Computed values

| Crystal | Symmetry | System | Functional | Calculated electronic band gap [eV] | observed |
|---|---|---|---|---|---|
| Cl2 F1 Rb1 | P4/mmm | +1% strain along [100], no Poisson relaxation | BEEF-vdW | 2.44 | - |
| Ge1 Ir1 | P63/mmc | - | HISS | 0.00 | Ge1 Ir1 (Pnma): band gap = 0 eV (a metal, no gap) |
| Hg1 Mn1 S2 | P3m1 | in the unit cell of CdHgS2 | LDA | 0.00 | - |
| Hg1 Mg1 P4 Sn2 | I-4 | - | HSEsol | 1.36 | - |